DFT results

BiIn$_2$GaS$_6$ (#11), scandium in an interstitial position (Sc$_\text{i}$) by a hydrogen-like model (on r2SCAN+rVV10's band mass) (remark: a hydrogen-like estimate) -> depth of the defect donor level below the conduction band edge (DD-RSH-CAM functional) 0.02 eV
MnCo$_6$Al$_5$ (#164) by r2SCAN, from the Fermi surface -> mean plasma energy ħω_p 2.74 eV
Er$_3$Cu$_3$Sb$_4$ (#220) by r²SCAN -> D$_{calc}$ 9.17 g/cc, E$_{compound}$ − E$_{competing}$ phases -2 meV atom⁻¹
Pt$_2$CuSn (#139) by DFT-LDA -> magnetization M 0.0 Bohr magnetons per atom
CuGeO$_3$ (#14) by r²SCAN -> flatness of the equilibrium crystal shape 1.766, proportion of the equilibrium particle surface occupied by the dominant facet type 27 %, Wulff-averaged surface energy 0.80 J/m2, energy of formation of a 5 nm nanocrystal -1.245 eV per atom
RhCd$_{12}$As$_{23}$ (#1) by r2SCAN+rVV10 -> bulk elastic modulus 48 GPa
SrCuGe$_3$ (#107) by r²SCAN -> mean atomic volume 20 Å^3/atom
Tl$_2$F$_5$ (#15) by r²SCAN -> D$_{calc}$ 8.60 g/cc, E$_{compound}$ − E$_{competing}$ phases 69 meV atom⁻¹, cohesive energy per atom 3.18 eV per atom, D(E$_F$) 0.17 per eV per atom
SrUF$_6$ (#225) by r2SCAN+rVV10 (remark: the magnetic order is undecided) -> site magnetic moment (max.) 1.66 Bohr magnetons, saturation magnetisation μ_0M_s 0.12 T, lowest energy among non-FM spin configurations, referenced to FM 0.0 meV per magnetic atom
ZrTe$_3$ (#11) by optB86b-vdW -> mean atomic volume 29 Å^3/atom; vs experimental value: volume = 28.95 Å³/atom (293 K, diffraction)
Zr$_3$BiTe (#129) by r2SCAN+rVV10 -> calculated E$_{gap}$ 0.0 eV
Zn$_2$MnPd$_2$O$_8$ (#12), (100) facet by r2SCAN+U -> ionisation energy 6.8 eV
La4Ti3O12 (R-3) by r2SCAN+rVV10 -> D$_{calc}$ 6.39 g/cc, E$_{compound}$ − E$_{competing}$ phases -10 meV atom⁻¹, cohesive energy per atom 7.19 eV per atom
Mg$_2$GeSiN$_4$ (#31) by a calculation of effective masses (r2SCAN on HSE06's structure, without spin-orbit coupling) (remark: or more) -> largest principal effective mass of holes 50 m_0
Sr$_7$PbNb$_{16}$O$_{32}$ (#8) by r2SCANh -> formation energy per atom -2.8 eV per atom
Al$_2$Pd$_5$Pr (I4/mmm) by r²SCAN (remark: 4f levels left out) -> calculated E$_{gap}$ 0.0 eV
CuAg$_9$ (#123) by r²SCAN -> D$_{calc}$ 10.28 g/cc, E$_{compound}$ − E$_{competing}$ phases 26 meV atom⁻¹, cohesive energy per atom 2.95 eV per atom, D(E$_F$) 0.26 per eV per atom
Y$_3$C$_2$ (#164) by r2SCAN+D4 -> barrier height for layer gliding 3.27 meV/Å², sliding barrier ΔE$_{slide}$ (larger value if there are two inequivalent gaps) 3.27 meV/Å²
Ba$_3$SbBO$_3$ (#194) by r2SCAN+rVV10 -> magnetization M 0.0 Bohr magnetons per atom
SrCo$_{12}$O$_{19}$ (#194) by HSE -> calculated smallest direct gap 0.91 eV, calculated electronic band gap E$_g$ with SOC included 0.88 eV
Tl$_2$PbZrS$_4$ (#15) by G0W0@r2SCAN (with r2SCAN's spin-orbit coupling added) -> calculated G0W0+SOC direct band gap 2.42 eV, calculated G₀W₀+SOC gap difference E$_g$(direct) − E$_g$(fundamental) 0.89 eV
LaGaOS2 (Pbcm) by r²SCAN -> electronic contribution to the dielectric constant from r2SCAN 6.25
Y6MnBi2 (P-62m) by r2SCAN+rVV10 -> bulk elastic modulus 57 GPa
LaCoAl3Si (Pmma) by r²SCAN -> formation energy per atom -0.4 eV per atom
V$_{16}$CuGa$_7$C$_8$ (#187), no spin by r²SCAN -> formation energy per atom -0.6 eV per atom
Cu4Sn7S16 (R3m) by HSE -> formation energy per atom -0.4 eV per atom
Ga2Al3O8 (C2/m) by GGA-PBEsol -> bulk elastic modulus 181 GPa
Fe$_2$Co$_5$ (#12) by r²SCAN -> site magnetic moment (max.) 3.00 Bohr magnetons, saturation magnetisation μ_0M_s 2.26 T, modulus of the electron spin polarization P(E$_F$) 62 %, lowest energy among non-FM spin configurations, referenced to FM 165 meV per magnetic atom
SbAsS3 (P21/c) by an optimally tuned hybrid with spin-orbit coupling -> calculated E$_{gap}$ 2.6 eV; vs experimental value: SbAsS3 (amorphous): optical gap = 1.93 eV (film, 298 K, indirect allowed Tauc fit, as-prepared, optical transmission)
LuAl$_3$C$_3$ (#194), start: r²SCAN by G0W0@r2SCAN -> smallest vertical quasi-particle gap at the G₀W₀ level with an r²SCAN reference 2.02 eV, energy of the minimum direct gap above E$_g$ in r²SCAN-based G₀W₀ 1.26 eV
orthorhombic perovskite HoGaO$_3$ by r²SCAN (remark: 4f levels left out) -> calculated E$_{gap}$ 4.7 eV
Y2IrGa3 (Cm), (20-1) surface by r2SCAN+rVV10 -> specific surface energy 1.2 J/m2